Relaxed structures from a DFT study of α-Ga2O3 (R-3c) with Nb on 1.56% of the Ga sites (6.5×10²⁰ cm⁻³); periodic array of neutral dopants, at the undoped r2SCAN lattice

They can include metastable forms, forms that only their symmetry keeps from distorting, and reference structures, such as a clean host or a free molecule. Many lattices were held, and may come from another functional.

A doped cell at another concentration (15 Ga, 1 Nb and 24 O atoms, net moment 2 μB), relaxed in r2SCAN on the undoped crystal's lattice:
40
Lattice="0 -5.7568 -4.4812 -4.9855 -2.8784 4.4812 -4.9855 2.8784 -4.4812" pbc="T T T"
Nb -4.986 -2.875 -7.022
O -5.746 -4.236 -5.547
O -3.428 -2.85 -5.549
O -5.784 -1.535 -5.548
Ga -7.492 -4.3 -4.784
Ga -2.5 -4.33 -4.782
Ga -4.967 0.007 -4.782
Ga -4.987 -2.874 -4.123
O -1.858 -5.618 -3.423
O -8.926 -4.209 -3.424
O -4.171 1.208 -3.422
O -6.73 -5.631 -3.336
O -4.028 -4.303 -3.348
O -6.703 -2.987 -3.347
O -1.725 -3.006 -3.336
O -4.226 -1.329 -3.348
O -6.502 0.016 -3.336
Ga -4.981 -5.762 -2.541
Ga -7.49 -1.433 -2.54
Ga -2.487 -1.425 -2.541
Ga -7.442 -4.3 -1.951
Ga -2.521 -4.286 -1.95
Ga -4.994 -0.033 -1.948
O -3.465 -5.739 -1.153
O -8.227 -2.757 -1.151
O -3.264 -0.125 -1.152
O -5.737 -7.065 -1.111
O -5.727 -4.44 -1.113
O -3.259 -2.732 -1.113
O -5.971 -1.45 -1.113
O -0.98 -1.429 -1.111
O -8.24 -0.128 -1.113
Ga -4.985 -2.874 -0.284
Ga -4.996 -5.716 0.277
Ga -2.519 -1.461 0.278
Ga -7.441 -1.444 0.278
O -4.227 -4.166 1.116
O -6.485 -2.886 1.117
O -4.246 -1.57 1.117
Ga -4.987 -2.874 2.535

A doped cell (63 Ga, 1 Nb and 96 O atoms, net moment 1.9 μB), relaxed in r2SCAN on the undoped crystal's lattice:
160
Lattice="9.971 5.7568 4.4812 -9.971 5.7568 4.4812 0 -11.5135 4.4812" pbc="T T T"
O 0.753 -1.569 1.121
O 0.98 1.44 1.12
Ga -0.001 0.001 1.944
Ga 0.001 -2.877 2.534
Ga -2.488 1.448 2.527
Ga 2.49 1.438 2.545
O -3.469 0.018 3.333
O -0.753 -7.331 3.361
O 1.729 -5.614 3.366
O -0.974 -4.321 3.359
O -3.249 -3.004 3.367
O 1.735 -3.004 3.361
O -0.753 -1.308 3.36
O 4.229 -1.309 3.363
O 1.512 -0.001 3.363
O -5.742 1.317 3.359
O -0.752 1.313 3.353
O 4.228 1.31 3.363
O -3.246 3.013 3.361
O 1.738 3.01 3.362
O 6.722 3.006 3.363
O -5.974 4.305 3.366
O 4.006 4.318 3.363
Ga 0.003 -5.764 4.188
Ga -2.488 -1.416 4.171
Ga 2.494 -1.439 4.186
Ga -4.981 2.885 4.188
Ga 0 2.88 4.181
Ga 4.986 2.878 4.188
Ga 0 -8.636 4.774
Ga -2.451 -4.325 4.754
Ga 2.491 -4.311 4.781
Ga -5 0.04 4.754
Ga 0.012 0.004 4.775
Ga 4.986 -0.001 4.778
Ga -7.483 4.313 4.781
Ga -2.492 4.318 4.774
Ga 2.492 4.318 4.778
Ga 7.479 4.318 4.778
O -4.169 -4.555 5.549
O -3.942 -1.333 5.549
O -1.735 -8.766 5.598
O 3.245 -8.767 5.616
O 0.764 -7.07 5.599
O -1.494 -5.767 5.598
O 3.47 -5.744 5.617
O 0.757 -4.446 5.603
O 5.742 -4.447 5.602
O -1.737 -2.746 5.609
O 3.251 -2.746 5.603
O 0.985 -1.442 5.602
O 5.963 -1.444 5.594
O -6.725 -0.131 5.609
O -1.705 -0.111 5.609
O 3.249 -0.126 5.604
O -9.215 1.574 5.602
O -4.229 1.59 5.598
O 0.759 1.573 5.591
O 5.738 1.57 5.601
O -6.499 2.878 5.603
O -1.512 2.881 5.598
O 3.476 2.881 5.601
O 8.456 2.876 5.604
O -4.23 4.197 5.599
O 0.753 4.193 5.594
O 5.743 4.184 5.601
O -6.732 5.877 5.617
O -1.737 5.886 5.602
O 3.252 5.885 5.604
O 8.24 5.887 5.594
O -4.001 7.194 5.616
O 0.982 7.193 5.603
Ga -2.487 -7.197 6.422
Ga 2.493 -7.191 6.431
Nb -4.986 -2.878 6.424
Ga 0.005 -2.88 6.427
Ga 4.987 -2.878 6.425
Ga -7.479 1.444 6.427
Ga -2.494 1.444 6.422
Ga 2.491 1.446 6.42
Ga 7.474 1.435 6.42
Ga -4.99 5.754 6.431
Ga 0 5.755 6.425
Ga 4.992 5.755 6.42
Ga -4.982 -5.801 7.018
Ga 0.003 -5.758 7.017
Ga 4.986 -5.754 7.026
Ga -7.519 -1.42 7.018
Ga -2.456 -1.413 7.018
Ga 2.494 -1.441 7.015
Ga 7.483 -1.448 7.008
Ga -4.986 2.882 7.017
Ga -0.01 2.878 7.008
Ga 4.986 2.878 7.014
Ga -2.491 7.194 7.026
Ga 2.491 7.196 7.015
O -0.98 -7.195 7.839
O -3.245 -5.882 7.84
O 1.737 -5.886 7.844
O 6.724 -5.888 7.843
O -0.748 -4.189 7.845
O 4.229 -4.187 7.845
O -8.457 -2.884 7.84
O 1.516 -2.879 7.843
O 6.499 -2.883 7.834
O -0.741 -1.569 7.847
O 4.229 -1.572 7.841
O -3.255 0.13 7.84
O 1.731 0.126 7.84
O 6.735 0.117 7.814
O -5.969 1.447 7.845
O -0.986 1.439 7.842
O 4.008 1.438 7.848
O -3.25 2.749 7.839
O 1.719 2.744 7.814
O -0.761 4.449 7.834
O 4.226 4.445 7.848
O -3.476 5.757 7.843
O 1.51 5.759 7.841
O -0.755 7.066 7.845
O 1.734 8.762 7.843
O -0.981 10.074 7.844
O -5.742 -4.241 7.897
O -3.427 -2.852 7.897
O -5.787 -1.541 7.897
Ga -7.492 -4.33 8.682
Ga -2.475 -4.324 8.682
Ga 2.492 -4.318 8.667
Ga 7.479 -4.319 8.663
Ga -4.989 0.018 8.682
Ga -0.008 0.001 8.669
Ga 5.003 -0.016 8.652
Ga -2.494 4.317 8.663
Ga 2.47 4.31 8.652
Ga 0 8.636 8.667
Ga 2.465 1.407 9.236
Ga -4.986 -2.878 9.33
Ga 0.006 -2.88 9.262
Ga 4.982 -2.891 9.256
Ga -2.494 1.439 9.255
Ga -0.009 5.766 9.256
O 3.125 3.009 10.03
O 5.968 -4.322 10.073
O -1.724 -3.012 10.098
O 3.244 -3.011 10.083
O -4.23 -1.305 10.097
O 0.757 -1.311 10.084
O 5.742 -1.347 10.09
O -1.52 -0.005 10.08
O 3.476 -0.001 10.09
O 0.738 1.299 10.079
O -1.739 3.007 10.079
O 0.948 4.336 10.09
O -1.742 5.628 10.073
Ga -2.488 -1.442 10.912
Ga 2.489 -1.442 10.908
Ga -0.004 2.874 10.903
Ga -0.003 -0.002 11.499
O 1.732 -0.136 12.327
O -0.756 1.568 12.32
